First-principles data

SnSi4C5 (P3m1) (-3.6% biaxial strain in the (0001) plane) was studied in PET-OMat-S (machine-learned potential) (remark: without LO-TO splitting), where its highest zone-center phonon frequency equals 943 cm-1.
Within PBEsol, monoclinic TaNb₃P₄ (C2) (remark: without LO-TO splitting) is found to have a highest zone-center phonon frequency of 410 cm-1.
Sn2Ge2SSe3 (Pm) (+5.4% shear strain between [010] and [001]) was studied in rev-vdW-DF2, where its mean electron effective mass equals 0.22 m_e.
tetragonal Mn₃Co₂Ni (P4/mmm) (+1.6% biaxial strain parallel to (001)) was studied in PBE, where its lattice constant a equals 2.929 Å, its lattice constant c equals 8.488 Å, its density equals 7.782 g/cm³, its mean distance to the nearest neighbour equals 2.503 Å, its shortest distance from Ni to its first shell of neighbours equals 2.529 Å and its longest distance from Ni to its first shell of neighbours equals 2.529 Å.
Within PBEsol, trigonal PtAs₂O₆ (P3̄1m) (remark: without LO-TO splitting) is found to have a highest zone-center phonon frequency of 569 cm-1.
GaSb (+3% uniaxial strain parallel to [111]) was studied in TPSS, where its energy relative to the unstrained cell equals 6.772 meV/atom and its uniaxial stress, positive in tension equals 2.573 GPa.
Within PBE, monoclinic PtNi₃Si₄ (P2₁) is found to have a density of states within about 0.4 eV of the Fermi level of 0.296 states/eV per atom.
NiAs-type CrSe (P6₃/mmc) (applied [11̄00]–[0001] shear of +5.4%) was studied in PBE (remark: not the ground state), where its mean distance to the nearest neighbour equals 2.605 Å, its shortest distance from Se to its first shell of neighbours equals 2.598 Å and its longest distance from Se to its first shell of neighbours equals 2.736 Å.
Within SevenNet-0 (machine-learned potential), rhombohedral Ru₂Co₂NiSi₁₀ (R3m) (+1.5% strain along [0001], no Poisson relaxation) is found to have an energy relative to the unstrained cell of 2.098 meV/atom and a uniaxial stress, positive in tension of 3.215 GPa.
Within PBE, trigonal Sn₂GeSeTe₂ (P3̄m1) (remark: without LO-TO splitting) is found to have a highest zone-center phonon frequency of 150 cm-1.
cubic Mo₆PbSn (Pm3̄) was studied in PBE, where its formation energy equals 0.3 eV/atom.
Within PET-OMat-S (machine-learned potential), rhombohedral ScBiFe₂O₆ (R3) is found to have an elastic constant C44 of 57.87 GPa, a Poisson's ratio (Hill average) of 0.300, a longitudinal speed of sound in a polycrystal of 5.920 km/s, a transverse speed of sound in a polycrystal of 3.166 km/s and an elastic Debye temperature of 458.6 K.
Within PBE+D3, tetragonal Mg₂CdZnO₄ (P4/mmm) (ordered P4mm structure with 57% unlike-atom pairs) (remark: doubtful: it includes the strain energy of another functional's geometry) is found to have an energy relative to the P4mm order with 29% unlike pairs of -4.884 meV/atom.
Within PBE, rhombohedral In₂GaAl₂Sb₅ (R3m) (+0.5% uniaxial strain parallel to [11̄00]) is found to have a volume of 33 Å³/atom.
Within PBEsol, cubic InBSF₄ (F4̄3m) (remark: doubtful; without LO-TO splitting) is found to have a highest zone-center phonon frequency of 1026 cm-1.
tetragonal HfMoS₅ (I4mm) (under an applied pressure of 1 GPa) was studied in PBE, where its change in volume equals -1.937 %.
Within PBE, tetragonal WSO₆ (P4mm) is found to have a calculated band gap of 1.4 eV.
Y2ZrO5 (Cmcm) was studied in MACE-MPA-0 (machine-learned potential), where its bulk modulus equals 138 GPa.
Within PBEsol, trigonal Zr₄Al₂CN (P312) is found to have a volume of 17 Å³/atom.
monoclinic SnWO₅ (Pm) was studied in RPBE (remark: doubtful: it includes the strain energy of another functional's geometry), where its formation energy equals -1.6 eV/atom.
As measured, SiO2 (P3221) has a volume of 12.56 Å³/atom (diffraction). alpha-quartz SiO₂ (P3₂21) was studied in SevenNet-0 (machine-learned potential), where its volume equals 13 Å³/atom.
Experimentally, LaH2 (Fm-3m) has a band gap of 0 eV (metallic, no gap). Within WC, fluorite-type LaH₂ (Fm3̄m) is found to have a calculated band gap of 0.0 eV.
1T-NbSe2 (P-3m1) was studied in PBE+D2, where its density of states within about 0.2 eV of the Fermi level equals 0.587 states/eV per atom and its mean Fermi velocity equals 4.719 10⁵ m/s.
Within PBE+D3(BJ), rhombohedral Mg₂PBr (R3m) is found to have a density of 2.502 g/cm³, a mean distance to the nearest neighbour of 2.482 Å, a lattice constant a of 4.237 Å, a lattice constant c of 20.43 Å and a mean distance from the Br site to its 3 nearest neighbours of 2.733 Å.